First-principles data

| Crystal | Space group | Theory | Remark | Result | expt. |
|---|---|---|---|---|---|
| Ba8SrSb6 | R-3 | r2SCAN+rVV10 | - | band-gap shift per unit pressure -85.8 meV/GPa; computed slope of Eg versus the natural logarithm of volume 2.47 eV; computed direct band gap deformation potential ∂Eg,dir/∂ln V 2.61 eV; bulk modulus B 28.8 GPa | - |
| beta-chromium(III) phosphate | Cmcm | r2SCAN+U | - | band-gap shift per unit pressure 29.9 meV/GPa; computed slope of Eg versus the natural logarithm of volume -3.73 eV; computed direct band gap deformation potential ∂Eg,dir/∂ln V -4.02 eV; volume scaling exponent of the magnetic moment 0.13; bulk modulus B 125 GPa | - |
| C6H16N6NiS2 | P-1 | r2SCAN+rVV10 | - | band-gap shift per unit pressure 31.7 meV/GPa; computed slope of Eg versus the natural logarithm of volume -0.45 eV; computed direct band gap deformation potential ∂Eg,dir/∂ln V -0.55 eV; bulk modulus B 14.1 GPa | - |
| LaTi11O20 (lanthanum titanium oxide) | P-1 | r2SCAN+U | - | band-gap shift per unit pressure -14.1 meV/GPa; computed slope of Eg versus the natural logarithm of volume 2.13 eV; volume scaling exponent of the magnetic moment 0.49; bulk modulus B 151 GPa | - |
| VO2F | Pnma | r2SCAN+rVV10 | - | band-gap shift per unit pressure -113 meV/GPa; computed slope of Eg versus the natural logarithm of volume 3.13 eV; computed direct band gap deformation potential ∂Eg,dir/∂ln V 2.07 eV; bulk modulus B 27.7 GPa | - |
| V2O5 | P-1 | r²SCAN | - | band-gap shift per unit pressure -1.6 meV/GPa; computed slope of Eg versus the natural logarithm of volume 0.07 eV; computed direct band gap deformation potential ∂Eg,dir/∂ln V 0.48 eV; bulk modulus B 47.9 GPa | V2O5 (Pmmn): bulk modulus 50 GPa |
| C8H9NOS | P-1 | r2SCAN+rVV10 | - | band-gap shift per unit pressure -79.5 meV/GPa; computed slope of Eg versus the natural logarithm of volume 0.90 eV; computed direct band gap deformation potential ∂Eg,dir/∂ln V 0.78 eV; bulk modulus B 11.4 GPa | - |
| Y3GaTe6 (yttrium gallium telluride) | Cmc21 | r2SCAN+rVV10 | - | band-gap shift per unit pressure -24.9 meV/GPa; computed slope of Eg versus the natural logarithm of volume 1.13 eV; computed direct band gap deformation potential ∂Eg,dir/∂ln V 2.12 eV; bulk modulus B 45.2 GPa | - |
| Gd3Au3Sb4 (gadolinium gold antimonide) | I-43d | r2SCAN+rVV10 | - | band-gap shift per unit pressure -3.5 meV/GPa; computed slope of Eg versus the natural logarithm of volume 0.31 eV; computed direct band gap deformation potential ∂Eg,dir/∂ln V -1.38 eV; volume scaling exponent of the magnetic moment 0.02; bulk modulus B 89.0 GPa | - |
| C18H15FO | Pc | r2SCAN+rVV10 | - | band-gap shift per unit pressure -75.3 meV/GPa; computed slope of Eg versus the natural logarithm of volume 0.87 eV; computed direct band gap deformation potential ∂Eg,dir/∂ln V 0.87 eV; bulk modulus B 11.5 GPa | - |
| Mg2(BO3)F | Pnma | r²SCAN | - | band-gap shift per unit pressure 52.8 meV/GPa; computed slope of Eg versus the natural logarithm of volume -6.88 eV; computed direct band gap deformation potential ∂Eg,dir/∂ln V -6.67 eV; bulk modulus B 130 GPa | - |
| BaScSe3 | C2/m | r2SCAN+rVV10 | - | band-gap shift per unit pressure -35.1 meV/GPa; computed slope of Eg versus the natural logarithm of volume 1.21 eV; computed direct band gap deformation potential ∂Eg,dir/∂ln V 0.68 eV; bulk modulus B 34.5 GPa | - |
| AgCrHfS4 (silver chromium hafnium sulfide) | Imma | r²SCAN | - | band-gap shift per unit pressure -32.4 meV/GPa; computed slope of Eg versus the natural logarithm of volume 2.63 eV; computed direct band gap deformation potential ∂Eg,dir/∂ln V 2.63 eV; volume scaling exponent of the magnetic moment 0.43; bulk modulus B 81.0 GPa | - |
| CaSO4·2H2O | C2/c | r2SCAN+rVV10 | - | band-gap shift per unit pressure 125 meV/GPa; computed slope of Eg versus the natural logarithm of volume -5.03 eV; computed direct band gap deformation potential ∂Eg,dir/∂ln V -5.03 eV; bulk modulus B 40.3 GPa | bulk modulus 42 GPa (295 K, Voigt-Reuss-Hill average of measured elastic constants) |
| AgCuS | Pnma | r²SCAN | - | band-gap shift per unit pressure 32.6 meV/GPa; computed slope of Eg versus the natural logarithm of volume -1.33 eV; computed direct band gap deformation potential ∂Eg,dir/∂ln V -1.33 eV; bulk modulus B 40.9 GPa | - |
| MgCrTi(PO4)3 | R3c | r2SCAN+U | - | band-gap shift per unit pressure -3.5 meV/GPa; computed slope of Eg versus the natural logarithm of volume 0.50 eV; computed direct band gap deformation potential ∂Eg,dir/∂ln V 0.20 eV; volume scaling exponent of the magnetic moment 0.07; bulk modulus B 140 GPa | - |
| BaTm2S4 (barium thulium sulfide) | Pnma | r2SCAN+rVV10 | 4f levels left out | band-gap shift per unit pressure -38.6 meV/GPa; computed slope of Eg versus the natural logarithm of volume 2.72 eV; computed direct band gap deformation potential ∂Eg,dir/∂ln V 2.72 eV; bulk modulus B 70.5 GPa | - |
| C10H16Ag2Br4N4 | P21/c | r2SCAN+rVV10 | - | band-gap shift per unit pressure 42.5 meV/GPa; computed slope of Eg versus the natural logarithm of volume -0.67 eV; computed direct band gap deformation potential ∂Eg,dir/∂ln V -0.64 eV; bulk modulus B 15.9 GPa | - |
| NH4CsF2 | Pnma | r²SCAN | - | band-gap shift per unit pressure 146 meV/GPa; computed slope of Eg versus the natural logarithm of volume -2.57 eV; computed direct band gap deformation potential ∂Eg,dir/∂ln V -2.41 eV; bulk modulus B 17.6 GPa | - |
| C20H18F4N2NiO6 | P-1 | r2SCAN+rVV10 | - | band-gap shift per unit pressure -53.2 meV/GPa; computed slope of Eg versus the natural logarithm of volume 0.67 eV; computed direct band gap deformation potential ∂Eg,dir/∂ln V 0.54 eV; bulk modulus B 12.6 GPa | - |
| K2ZnF4 | I4/mmm | r²SCAN | - | band-gap shift per unit pressure 20.1 meV/GPa; computed slope of Eg versus the natural logarithm of volume -1.06 eV; computed direct band gap deformation potential ∂Eg,dir/∂ln V -3.70 eV; bulk modulus B 53.0 GPa | - |
| anorthite (CAS2) | P-1 | r²SCAN | - | band-gap shift per unit pressure 55.0 meV/GPa; computed slope of Eg versus the natural logarithm of volume -4.79 eV; computed direct band gap deformation potential ∂Eg,dir/∂ln V -4.79 eV; bulk modulus B 86.9 GPa | bulk modulus 85 GPa (Ca-feldspar) |
| Ag2ZnF8 (silver zinc fluoride) | P4/mcc | r²SCAN | - | band-gap shift per unit pressure -14.7 meV/GPa; computed slope of Eg versus the natural logarithm of volume 0.57 eV; computed direct band gap deformation potential ∂Eg,dir/∂ln V 0.57 eV; bulk modulus B 38.9 GPa | - |
| BaGeSe2 | Pmc21 | r2SCAN+rVV10 | - | band-gap shift per unit pressure -11.0 meV/GPa; computed slope of Eg versus the natural logarithm of volume 0.43 eV; computed direct band gap deformation potential ∂Eg,dir/∂ln V 1.08 eV; bulk modulus B 38.9 GPa | - |
| BaBi2S4 | Cc | r2SCAN+rVV10 | - | band-gap shift per unit pressure 16.3 meV/GPa; computed slope of Eg versus the natural logarithm of volume -0.46 eV; computed direct band gap deformation potential ∂Eg,dir/∂ln V -0.45 eV; bulk modulus B 27.9 GPa | - |
| RbBe2P3O10 | C2/c | r²SCAN | - | band-gap shift per unit pressure 58.3 meV/GPa; computed slope of Eg versus the natural logarithm of volume -2.42 eV; computed direct band gap deformation potential ∂Eg,dir/∂ln V -2.16 eV; bulk modulus B 41.6 GPa | - |
| tetragonal CsAgCl2 | - | r2SCAN+rVV10 | - | band-gap shift per unit pressure 132 meV/GPa; computed slope of Eg versus the natural logarithm of volume -2.97 eV; computed direct band gap deformation potential ∂Eg,dir/∂ln V -2.43 eV; bulk modulus B 22.5 GPa | - |
| huntite-type CeFe3(BO3)4 | - | r2SCAN+U | - | band-gap shift per unit pressure -14.1 meV/GPa; computed slope of Eg versus the natural logarithm of volume 2.34 eV; computed direct band gap deformation potential ∂Eg,dir/∂ln V 2.31 eV; volume scaling exponent of the magnetic moment 0.05; bulk modulus B 167 GPa | - |
| In2(TeO3)3 | Pnma | r²SCAN | - | band-gap shift per unit pressure 59.6 meV/GPa; computed slope of Eg versus the natural logarithm of volume -3.67 eV; bulk modulus B 61.7 GPa | - |
| Ba2Re6S11 | R-3c | r²SCAN | - | band-gap shift per unit pressure -45.9 meV/GPa; computed slope of Eg versus the natural logarithm of volume 2.72 eV; computed direct band gap deformation potential ∂Eg,dir/∂ln V 2.65 eV; bulk modulus B 59.4 GPa | - |
| Zn3MnSe4 (zinc manganese selenide) | P-43m | r²SCAN | - | band-gap shift per unit pressure 51.7 meV/GPa; computed slope of Eg versus the natural logarithm of volume -3.18 eV; computed direct band gap deformation potential ∂Eg,dir/∂ln V -3.23 eV; volume scaling exponent of the magnetic moment 0.06; bulk modulus B 61.6 GPa | - |
| CuGaSnS4 (copper gallium tin sulfide) | I-4 | r²SCAN | - | band-gap shift per unit pressure 52.4 meV/GPa; computed slope of Eg versus the natural logarithm of volume -2.34 eV; computed direct band gap deformation potential ∂Eg,dir/∂ln V -2.34 eV; bulk modulus B 44.7 GPa | - |